crystal & symmetry & case & theory & remark & result & experimental value \\
\hline
CoAg & P4mm & - & DFT (PBEsol) & - & density 10.17 g/cm³; mean distance to the nearest neighbour 2.568 Å; lattice constant a 2.688 Å; lattice constant c 11.30 Å; mean distance from the Ag site to its 12 nearest neighbours 2.749 Å & - \\
WSi$_{2}$C$_{3}$ & P3m1 & - & DFT (PBEsol) & - & density 6.849 g/cm³; mean distance to the nearest neighbour 1.914 Å; lattice constant a 3.084 Å; lattice constant c 16.25 Å; mean distance from the W site to its 4 nearest neighbours 2.049 Å & - \\
α-cobalt metal & - & - & DFT (PBE) & - & density 9.044 g/cm³; mean distance to the nearest neighbour 2.475 Å; lattice constant a 2.490 Å; lattice constant c 4.029 Å; mean distance from the Co site to its 12 nearest neighbours 2.483 Å & density 8860 kg/m³ (at STP), a = 2.502, c = 4.059 Å (α, hcp) \\
Ce3SnO8 & C2/m & - & DFT (PBEsol) & - & density 7.290 g/cm³; mean distance to the nearest neighbour 2.258 Å; lattice constant a 12.62 Å; lattice constant b 3.760 Å; lattice constant c 6.501 Å; β of the conventional cell 99.80 ° & - \\
La$_{2}$VRuO$_{6}$ & P4/mmm & - & DFT-LDA & not the ground state; doubtful & density 7.621 g/cm³; mean distance to the nearest neighbour 2.059 Å; lattice constant a 3.903 Å; lattice constant c 7.523 Å; mean distance from the V site to its 6 nearest neighbours 1.910 Å & - \\
WTiS2Se2 & P3m1 & - & PBE+D3(BJ) & - & density 6.581 g/cm³; mean distance to the nearest neighbour 2.466 Å; lattice constant a 3.288 Å; lattice constant c 24.45 Å; mean distance from the Ti site to its 6 nearest neighbours 2.447 Å & - \\
In$_{3}$GaS$_{4}$ & Cmmm & - & DFT (PBEsol) & - & density 5.337 g/cm³; mean distance to the nearest neighbour 2.734 Å; lattice constant a 7.815 Å; lattice constant b 11.06 Å; lattice constant c 3.906 Å; mean distance from the S site to its 6 nearest neighbours 2.764 Å & - \\
Na2ZnGeO4 & P-3m1 & - & DFT (PBEsol) & - & density 3.865 g/cm³; mean distance to the nearest neighbour 2.057 Å; lattice constant a 3.114 Å; lattice constant c 12.69 Å; mean distance from the Zn site to its 6 nearest neighbours 2.075 Å & - \\
magnesium copper oxide (MgCuO2) & P3m1, #156 & - & DFT (PBEsol) & - & density 4.579 g/cm³; mean distance to the nearest neighbour 2.013 Å; lattice constant a 3.498 Å; lattice constant c 12.31 Å; mean distance from the Cu site to its 4 nearest neighbours 2.021 Å & - \\
germanium & - & - & DFT (PBEsol) & - & density 5.247 g/cm³; mean distance to the nearest neighbour 2.462 Å; lattice constant a 5.687 Å; mean distance from the Ge site to its 4 nearest neighbours 2.462 Å & density 5.323 g/cm³ (at STP), a = 5.658 Å (cubic) \\
barium indium niobate & P4/mmm & - & DFT (PBE) & - & density 6.441 g/cm³; mean distance to the nearest neighbour 2.204 Å; lattice constant a 4.179 Å; lattice constant c 8.537 Å; mean distance from the Nb site to its 2 nearest neighbours 1.939 Å & - \\
cubic perovskite caesium cadmium fluoride & - & - & DFT (PBE) & - & density 5.315 g/cm³; mean distance to the nearest neighbour 2.466 Å; lattice constant a 4.554 Å; mean distance from the Cd site to its 6 nearest neighbours 2.277 Å & density 5.639 g/cm³ (perovskite (cubic), 298 K, X-ray), a = 4.465 Å (295 K, X-ray diffraction) \\
indium(II) telluride & F$\bar{4}$3m & - & DFT (PBEsol) & - & density 4.852 g/cm³; mean distance to the nearest neighbour 2.998 Å; lattice constant a 6.924 Å; shortest distance from In to another atom 2.998 Å & InTe (I4/mcm): density 6.29 g/cm³ (298 K) \\
Zn$_{3}$Ge$_{3}$P$_{4}$Br$_{4}$ & Imm2 & - & DFT (PBE) & - & density 4.130 g/cm³; mean distance to the nearest neighbour 2.497 Å; lattice constant a 7.685 Å; lattice constant b 7.778 Å; lattice constant c 11.54 Å; mean distance from the Br site to its first shell of neighbours 2.905 Å & - \\
gallium(III) antimonide & - & -2% equibiaxial strain in (001) & DFT (PBEsol) & - & density 5.697 g/cm³; mean distance to the nearest neighbour 2.628 Å; shortest distance from Sb to its first shell of neighbours 2.628 Å; longest distance from Sb to its first shell of neighbours 2.628 Å; strain normal to the (001) plane 1.828 % & unstrained GaSb (zincblende, F-43m): density 5610 kg/m³, or 5.61 g/cm³ (298 K) \\
wurtzite cuprous iodide & P6$_{3}$mc & - & PBE+D3(BJ) & - & density 5.940 g/cm³; mean distance to the nearest neighbour 2.581 Å; lattice constant a 4.206 Å; lattice constant c 6.950 Å; shortest distance from Cu to another atom 2.581 Å & a = 4.31 Å (β (wurtzite), high-temperature phase, stable 402-440 C, high-temperature X-ray diffraction); CuI (F-43m): density 5.62 g/cm³ (288 to 298 K) \\
Cu2CoSnS4 & I-42m & - & DFT (PBE) & - & density 4.556 g/cm³; mean distance to the nearest neighbour 2.303 Å; lattice constant a 5.425 Å; lattice constant c 10.73 Å; mean distance from the Co site to its 4 nearest neighbours 2.263 Å & density 4.577 g/cm³ (tetragonal, calculated from lattice parameters, X-ray), a = 5.402, c = 10.805 Å (stannite, 300 K) \\
NaCuI$_{2}$ & P4/mmm & - & DFT (PBE) & - & density 4.962 g/cm³; mean distance to the nearest neighbour 3.053 Å; lattice constant a 4.318 Å; lattice constant c 6.109 Å; mean distance from the I site to its 6 nearest neighbours 3.054 Å & - \\
MoSiC$_{2}$ & P$\bar{4}$m2 & - & DFT (PBEsol) & - & density 5.288 g/cm³; mean distance to the nearest neighbour 1.935 Å; lattice constant a 3.120 Å; lattice constant c 4.776 Å; mean distance from the Mo site to its 4 nearest neighbours 2.028 Å & - \\
HfTaNb2N4 & R-3m & - & DFT (PBEsol) & - & density 11.66 g/cm³; mean distance to the nearest neighbour 2.194 Å; lattice constant a 3.117 Å; lattice constant c 30.54 Å; mean distance from the Hf site to its 6 nearest neighbours 2.206 Å & - \\
TiSi$_{2}$C$_{2}$Sn & P3m1 & - & rVV10 & - & density 4.650 g/cm³; mean distance to the nearest neighbour 2.091 Å; lattice constant a 3.129 Å; lattice constant c 10.39 Å; mean distance from the Ti site to its first shell of neighbours 2.690 Å & - \\
rock salt sodium bromide & Fm$\bar{3}$m & +4.5% equibiaxial strain in (001) & DFT (PBEsol) & - & density 3.047 g/cm³; mean distance to the nearest neighbour 2.916 Å; shortest distance from Na to its first shell of neighbours 2.916 Å; longest distance from Na to its first shell of neighbours 3.101 Å; strain normal to the (001) plane -1.723 % & unstrained NaBr (NaCl structure, Fm-3m): density 3.2 g/cm³ \\
CGe$_{2}$Si$_{5}$ & R3m & - & DFT (PBE) & - & density 3.318 g/cm³; mean distance to the nearest neighbour 2.219 Å; lattice constant a 3.739 Å; lattice constant c 36.93 Å; mean distance from the C site to its 4 nearest neighbours 2.149 Å & - \\
Ca2VGeO6 & P4/mmm & - & DFT (PBEsol) & - & density 4.695 g/cm³; mean distance to the nearest neighbour 2.021 Å; lattice constant a 3.745 Å; lattice constant c 7.558 Å; mean distance from the V site to its 6 nearest neighbours 1.890 Å & - \\
cobalt sulfoantimonide & P2$_{1}$3 & -1.6% equibiaxial strain in (001) & DFT (PBEsol) & - & density 7.608 g/cm³; mean distance to the nearest neighbour 2.322 Å; shortest distance from S to its first shell of neighbours 2.250 Å; longest distance from S to its first shell of neighbours 2.512 Å; strain normal to the (001) plane 0.669 % & CoSbS (ullmannite type, P213): density 7.08 g/cm³ (298 K, high-pressure modification, X-ray density) \\
VMoN$_{2}$ & R$\bar{3}$m & - & DFT (PBE) & doubtful & density 7.670 g/cm³; mean distance to the nearest neighbour 2.090 Å; lattice constant a 2.952 Å; lattice constant c 15.05 Å; mean distance from the V site to its 6 nearest neighbours 2.063 Å & - \\
Cs$_{2}$IBr & Fm$\bar{3}$m & +1.6% equibiaxial strain in (001) & DFT (PBEsol) & - & density 4.516 g/cm³; mean distance to the nearest neighbour 3.836 Å; shortest distance from I to its first shell of neighbours 3.836 Å; longest distance from I to its first shell of neighbours 3.836 Å; strain normal to the (001) plane -0.815 % & - \\
In$_{2}$Al$_{2}$Sb$_{3}$As & R3m & - & DFT (PBE) & - & density 4.770 g/cm³; mean distance to the nearest neighbour 2.674 Å; lattice constant a 4.469 Å; lattice constant c 43.70 Å; mean distance from the In site to its 4 nearest neighbours 2.784 Å & - \\
Zr4S5Se3 & Cm & - & DFT (PBEsol) & - & density 4.473 g/cm³; mean distance to the nearest neighbour 2.579 Å; lattice constant a 12.71 Å; lattice constant b 7.355 Å; lattice constant c 7.396 Å; β of the conventional cell 125.0 ° & - \\
cadmium monoantimonide & P4/mmm & - & r2SCAN meta-GGA & - & density 6.978 g/cm³; mean distance to the nearest neighbour 2.935 Å; lattice constant a 3.051 Å; lattice constant c 11.97 Å; mean distance from the Cd site to its 6 nearest neighbours 3.012 Å & CdSb (orthorhombic, Pbca): density 6.92 g/cm³ \\
Cr$_{3}$MoO$_{12}$ & I4mm & - & DFT (PBEsol) & - & density 3.255 g/cm³; mean distance to the nearest neighbour 1.688 Å; lattice constant a 6.974 Å; lattice constant c 9.313 Å; mean distance from the Cr site to its 5 nearest neighbours 1.738 Å & - \\
aluminium arsenide & - & uniaxially strained by +3% along [001] & DFT (PBE) & - & density 3.550 g/cm³; mean distance to the nearest neighbour 2.493 Å; shortest distance from Al to its first shell of neighbours 2.493 Å; longest distance from Al to its first shell of neighbours 2.493 Å; mean transverse strain -0.910 % & unstrained AlAs (zincblende, F-43m): density 3.76 g/cm³ \\